CrPt in P4/mmm was studied in optB86b-vdW, where its theoretical band gap equals 0.0 eV. ordered HgSe<sub>0.25</sub>Te<sub>0.75</sub> in P3m1 was studied in PBEsol, where its theoretical band gap equals 0.0 eV. ZnCd₅SeSTe₄ in P3m1, No. 156 (1/1 superlattice) was studied in rVV10 (remark: doubtful: the gap is so narrow that the bands may be crossed or inverted), where its theoretical band gap equals 0.1 eV. ordered Fe<sub>3</sub>Al<sub>0.5</sub>Ga<sub>0.5</sub> in P4/mmm ((1+1) SL) was studied in LDA (VWN), where its theoretical band gap equals 0.0 eV. GaVO<sub>4</sub> in P2/c was studied in HSE06, where its theoretical band gap equals 2.9 eV. ordered GaAs<sub>0.5</sub>P<sub>0.5</sub> in Pmc2<sub>1</sub> ((1+1) SL) was studied in r2SCAN, where its theoretical band gap equals 1.4 eV. Experiment gives GaAs0.5P0.5 (alloy, F-43m) a band gap of 2.0 eV (300 K). ordered Zr<sub>0.5</sub>Ti<sub>0.5</sub>SeS in P2<sub>1</sub>/m ((2+2) SL) was studied in HSE06+D3(BJ), where its theoretical band gap equals 0.5 eV. ReSSe in F-43m was studied in HSE12, where its theoretical band gap equals 1.2 eV. In the lab, ReSSe (alloy, P-1) shows an optical gap of 1.39 eV (exciton peak in optical absorption). Within DD-r2SCANH, Rb<sub>2</sub>MnBr<sub>2</sub>Cl<sub>2</sub> in I4/mmm ((1+1) SL) (remark: not the ground state) is found to have a theoretical band gap of 5.9 eV. SrY2Se4 in P2/m was studied in r2SCAN, where its theoretical band gap equals 1.7 eV. Within BEEF-vdW, YAgO<sub>2</sub> in P6<sub>3</sub>/mmc is found to have a theoretical band gap of 2.5 eV. Within PBEsol, HfZrCSi in Pm is found to have a theoretical band gap of 0.0 eV. Within HSE06, SrPb<sub>2</sub> in P-3m1 is found to have a theoretical band gap of 0.0 eV. MgCdSc4O2 in R-3m (1 + 1 superlattice) was studied in HISS, where its theoretical band gap equals 0.0 eV. Within WC, MoIr<sub>3</sub> in P6<sub>3</sub>/mmc is found to have a theoretical band gap of 0.0 eV. MgSiN<sub>2</sub> in Cm was studied in HSE06, where its theoretical band gap equals 3.8 eV. In the lab, MgSiN2 (Pna21) shows a band gap of 5.6 eV (X-ray emission and absorption). Within r2SCAN, WRh<sub>2</sub> in Cmcm is found to have a theoretical band gap of 0.0 eV. Within LDA, Mg2SnGeO6 in Amm2 (2 + 2 superlattice) is found to have a theoretical band gap of 2.2 eV. Within HSE06, Pt3Rh3Mg4In2 in Pmma (2 + 2 superlattice) is found to have a theoretical band gap of 0.0 eV. ScLuH₂Br₄ in P6̄m2, hexagonal (1/1 superlattice) was studied in HSEsol, where its theoretical band gap equals 3.7 eV. Within HISS+SOC, Ir<sub>2</sub>In<sub>3</sub> in P-3m1 is found to have a theoretical band gap of 0.0 eV. Within HSE06, Mo<sub>4</sub>Co<sub>2</sub>CuNi in Pmm2 ((2+2) SL) is found to have a theoretical band gap of 0.0 eV. CuAu-ordered CuInSe<sub>2</sub> was studied in B1WC, where its theoretical band gap equals 0.6 eV. When CuInSe2 (phase not stated) is measured, the band gap is 1.04 eV (77 K, electroreflectance). ScCoB2 in Amm2 was studied in WC, where its theoretical band gap equals 0.0 eV. An atomically thin sheet of Co<sub>2</sub>AsTe<sub>2</sub> (two monolayers stacked with a 180° twist, tellurium above tellurium) was studied in LDA, where its theoretical band gap equals 0.0 eV. VCr2 in Fd-3m was studied in HSE06, where its theoretical band gap equals 0.0 eV. ordered SrPt<sub>2</sub>Sn<sub>0.5</sub>Ge<sub>0.5</sub>Si in P2<sub>1</sub>/m ((2+2) SL) was studied in PBEsol, where its theoretical band gap equals 0.0 eV. Within r2SCAN, NiAuSn<sub>4</sub> in P4/mmm is found to have a theoretical band gap of 0.0 eV. AuInGeSe<sub>2</sub>S<sub>2</sub> in P-4 ((2+2) SL) was studied in HSE06, where its theoretical band gap equals 1.6 eV. Within r2SCAN+D4, LiCuAl<sub>2</sub>Se<sub>2</sub>S<sub>2</sub> in P-4 ((2+2) SL) is found to have a theoretical band gap of 2.5 eV. TaVPd in P4mm ((1+1) SL) was studied in revTPSS, where its theoretical band gap equals 0.0 eV. An atomically thin sheet of GeSb<sub>2</sub>Se<sub>4</sub> (2L, parallel, top-layer Se over bottom-layer Ge) was studied in HSE06, where its theoretical band gap equals 0.0 eV.